Computed values

SevenNet-l3i5 (machine-learned potential) predicts that Li2TaNbO6 (R3, #146) ((0001) plane strained biaxially by +0.75%) has a cell volume per atom of 11.8 Å^3/atom. PBE predicts that GaSb3As4 (R3m, #160) has a cell volume per atom of 35.3 Å^3/atom. PBEsol predicts that Ba2BiTaO6 (C2/m) (-1% biaxial strain in the (001) plane) has a cell volume per atom of 15.4 Å^3/atom. PET-OMat-S (machine-learned potential) predicts that LuYCo4 (F-43m, #216) has a cell volume per atom of 14.9 Å^3/atom. Measurements on MnAs (Pnma) find a volume of 16.73 Å³/atom (diffraction). SevenNet-0 (machine-learned potential) gives alpha-manganese arsenide (P6_3/mmc, #194) a cell volume per atom of 15.7 Å^3/atom. PBE gives CoAl (cobalt aluminide) (P-6m2, #187) a cell volume per atom of 12.3 Å^3/atom. PBEsol gives WMoN2 (P-3m1, #164) a cell volume per atom of 9.9 Å^3/atom. Experimentally, NiAs (P63/mmc) at ambient pressure has a volume of 14.07 Å³/atom (diffraction). PBEsol gives nickeline (nickel arsenide) (at 10 GPa) a cell volume per atom of 13.1 Å^3/atom. LDA gives CoNiGe2 (Pmn2_1, #31) a cell volume per atom of 12.5 Å^3/atom. PBE predicts that Cs2Pb2Cl3I3 (P-4m2, #115) has a cell volume per atom of 46.1 Å^3/atom. PBEsol predicts that Pd3Au2CuSn2 (Pmm2, #25) has a cell volume per atom of 16.3 Å^3/atom. EAM (force field) predicts that Co2Ni2Cu (R-3m, #166) ((0001) plane strained biaxially by -1.5%) has a cell volume per atom of 10.9 Å^3/atom. MACE-MPA-0 (machine-learned potential) predicts that Ga2AlP3 (P63mc) has a cell volume per atom of 21.0 Å^3/atom. MACE-MPA-0 (machine-learned potential) gives TaCo (P-6m2, #187) a cell volume per atom of 14.6 Å^3/atom. PBEsol predicts that TiSi3O8 (R-3m, #166) ((11-20) plane strained biaxially by -1.5%) has a cell volume per atom of 18.5 Å^3/atom. Measurements on SnO2 (P42/mnm) find a volume of 11.92 Å³/atom (diffraction). PBE+D3(BJ) gives SnO2 (P-3m1) a cell volume per atom of 13.7 Å^3/atom. Tersoff (force field) gives Ge4Si3 (R3m, #160) a cell volume per atom of 21.5 Å^3/atom. r2SCAN+D4 predicts that GaAl4P4As (R3m, #160) (at 8 GPa) has a cell volume per atom of 19.2 Å^3/atom. SCAN gives ZnCNi3 (Pm-3m) a cell volume per atom of 10.3 Å^3/atom. MACE-MPA-0 (machine-learned potential) predicts that Sr3Ti2SnO9 (P4/mmm) (-1.2% uniaxial strain along [100]) has a cell volume per atom of 12.7 Å^3/atom. PET-MAD-S 1.6 (machine-learned potential) predicts that NbZr2O6 (Immm, #71) ((001) plane strained biaxially by -0.8%) has a cell volume per atom of 10.6 Å^3/atom. PBEsol gives La3Y3TaNbO14 (P1, #1) ((001) plane strained biaxially by -1.6%) a cell volume per atom of 13.4 Å^3/atom. MACE-MPA-0 (machine-learned potential) gives Pb2LaTaO6 (P4/mmm, #123) a cell volume per atom of 16.3 Å^3/atom. PBE gives Si5C2Ge3 (I-4m2) (+2% biaxial strain in the (001) plane) a cell volume per atom of 17.0 Å^3/atom.